At the DFT (PBE) level, substitutional Mn on the Fe site (Mn_Fe) (site 2 of 2) in SrFe2P4O14 (P-1) (1 in 4) (remark: not the ground state) shows a length of lattice vector a of 4.901 Å, a b of 7.202 Å, a lattice constant c of 8.065 Å, a doped-site bond distance d_avg, averaged over the 6 nearest neighbours of 2.062 Å and a per-atom volume change ΔV/V_0 of 0.062 %.

At the DFT (PBE) level, a neutral O vacancy (next to 3 Ru) in HfRu2IrO8 (Pmmm) (24-atom cell) shows an average outward displacement of the defect's nearest neighbors of 0.095 Å and a maximum atomic displacement in the host lattice of 0.207 Å.

According to DFT (PBEsol), the (100) surface of Sn2SiGe3 (Imm2) (6.3 Å film, hydrogen-capped) has an electron affinity χ of 3.79 eV.

At the SCAN level, a nanosheet of WS2 (P63/mmc) (2 layers) shows an ionisation energy of 5.52 eV. When WS2 (R3m) is measured, the ionisation energy is 5.74 eV (film, 1 layer).

According to DFT (PBEsol), the (110) facet of CaC2-type BaO2 (13.3 Å film) has an electron affinity χ of 1.05 eV.

According to DFT (PBEsol), substitutional Bi on the Sn site (Bi_Sn) (next to 6 Se) in Pb4Sn3S2Se5 (C2) (1 in 6) has a length of lattice vector a of 7.356 Å, a b of 29.44 Å, a lattice constant c of 4.264 Å, a doped-site bond distance d_avg, averaged over the 6 nearest neighbours of 2.972 Å and a per-atom volume change ΔV/V_0 of 0.613 %.

At the HSE06 hybrid DFT level, neutral interstitial H (H_i) in Sr3AsCl3 (Pm-3m) (28-atom cell) (remark: doubtful) shows a calculated widest DOS gap near the Fermi level E_F of 1.025 eV.

According to r2SCAN+D3(BJ), HfPtS2Se2 (Pm) has a length of lattice vector a of 5.955 Å, a b of 3.653 Å, a lattice constant c of 6.013 Å, a crystal density of 7.561 g/cc, a ⟨d_NN⟩ of 2.473 Å and a conventional unit-cell parameter β of 90.41 °.

At the r2SCAN meta-GGA level, a (110) thin film of Hf2Au (about 9 Å thick, with Cd for the outermost Au) shows an electron work function of 4.28 eV.

At the DFT (PBE) level, the (110) facet of CoNiB (Fmmm) (7.2 Å film) shows a ⟨d_NN⟩ of 2.031 Å, a height difference between the highest and lowest nuclei in the film of 6.437 Å and a closest atom–atom distance of 1.973 Å.

At the r2SCAN meta-GGA level, the (11-20) surface of Al2CTe (R3m) (9.1 Å film) (remark: doubtful: it includes the strain energy of another functional's geometry) shows a surface formation energy of 0.44 J/m2.

According to HSE06 hybrid DFT, ZrMoTeO8 (P3m1) (remark: doubtful: it includes the strain energy of another functional's geometry) has a mixing enthalpy with respect to P-3m1 ZrMo2O8 and P-3m1 ZrTe2O8 of -0.189 meV/atom.